First-principles data

CrMnSb₂O₈ [No. 65], [010], [100] shear strain component = +0.75% | hybrid DFT (HSE06) | net magnetic moment μ: 0.58 μ_B/atom
CoNi₃Se₄ [No. 215], (110) biaxial strain, ε = -1% | hybrid DFT (HSE06) (remark: doubtful) | net magnetic moment μ: 0.13 μ_B/atom
SrSn₂NiF₈ [No. 10] | HISS | net magnetic moment μ: 0.17 μ_B/atom
V₄Nb₂MoWTe₁₆ [No. 38] | optB88-vdW | net magnetic moment μ: 0.16 μ_B/atom
Heusler FeCo₂Ga | hybrid DFT (HSE06) | net magnetic moment μ: 1.38 μ_B/atom; vs measured: saturation moment per atom = 1.292 μB
Ru2Co4Ag [R3m] | DFT (r2SCAN) | net magnetic moment μ: 1.29 μ_B/atom
FeAgO4 [I-4], +1.6% biaxial strain in the (100) plane, other dimensions held | DFT (LDA) | net magnetic moment μ: 0.15 μ_B/atom
CsNaLiNiO₂ [No. 119] | PBEsol+SOC | net magnetic moment μ: 0.17 μ_B/atom
CuMnS₂ [No. 194], lattice parameters set to CuCoS₂ values | PBEsol+SOC | net magnetic moment μ: 0.50 μ_B/atom
Co₂Pt₂Ni [No. 44], (001) biaxial strain, ε = -2.25% | DFT (PBEsol) | net magnetic moment μ: 0.97 μ_B/atom
MnFe₅GeGa [No. 38] | DFT (r2SCAN) | net magnetic moment μ: 1.79 μ_B/atom
MnFeGe [No. 194], under 9 GPa pressure | DFT (LDA) | net magnetic moment μ: 0.86 μ_B/atom
Co₇Ag [No. 42] | DFT (r2SCAN) | net magnetic moment μ: 1.56 μ_B/atom
LaIrSbO₆ [No. 149], (0001) biaxial strain, ε = -3% | vdW-DF2 | net magnetic moment μ: 0.11 μ_B/atom
Tl₂CaMn₂Te₄ [No. 12] | DFT (r2SCAN) | net magnetic moment μ: 0.00 μ_B/atom
MnBi2O6 [P-31m] | DFT (r2SCAN) (remark: doubtful: the cell's symmetry or starting geometry may have kept it from a lower structure) | net magnetic moment μ: 0.32 μ_B/atom